Computed values

1. tetragonal CuNiZn2 (space group P4/mmm, #123): SOGGA mean atomic volume 11.8 Å³ per atom
2. tetragonal Ge3Mo2Si5W2 (space group I4mm, #107): PET-OMat-S (machine-learned potential) mean atomic volume 14.3 Å³ per atom
3. tetragonal AgBiMg (space group P4/nmm, #129): GGA-PBEsol frequency of the lowest Γ-point optical mode (negative values denote imaginary frequencies) 37.34 cm^-1
4. rhombohedral P4SSc4Zn (space group R3m, #160): HSE formation energy per atom -1.11 eV per atom
5. LuTaO4 (space group I41/a): N12 (remark: doubtful: it includes the strain energy of another functional's geometry) formation energy per atom -3.19 eV per atom
6. trigonal BiO6PSr (space group P312, #149): MACE-MPA-0 (machine-learned potential) frequency of the lowest Γ-point optical mode (negative values denote imaginary frequencies) 103.6 cm^-1
7. monoclinic Al4S3Se (space group Cm, #8): PBEsol+D3(BJ) formation energy per atom -0.82 eV per atom
8. tetragonal Al3CuN2S2 (space group P-4m2, #115): HISS calculated band gap Eg 2.45 eV
9. NaCl-type gallium nitride: RPA@r²SCAN formation energy per atom -0.16 eV per atom [expt.: GaN (P63mc): formation enthalpy = -130 kJ/mol (a quantity whose measured values have been debated)]
10. tetragonal AgGdO (space group P4/nmm, #129): PBEsol+U magnetic moment 2.33 μB per atom
11. tetragonal FeGe3Ir4 (space group P4/mmm, #123): WC DOS near EF (about ±0.2 eV) 0.908 states/eV per atom, spin polarisation near the Fermi level -32.36 %, largest local spin magnetic moment μ_spin 2.827 μB
12. hexagonal Ge2Ir3Ni3Si (space group P-62m, #189): PBEsol+DMFT largest persistent d-electron local moment in the paramagnet 0.053 μB, max. d-shell μ_inst 0.961 μB, quasiparticle mass renormalization 1.104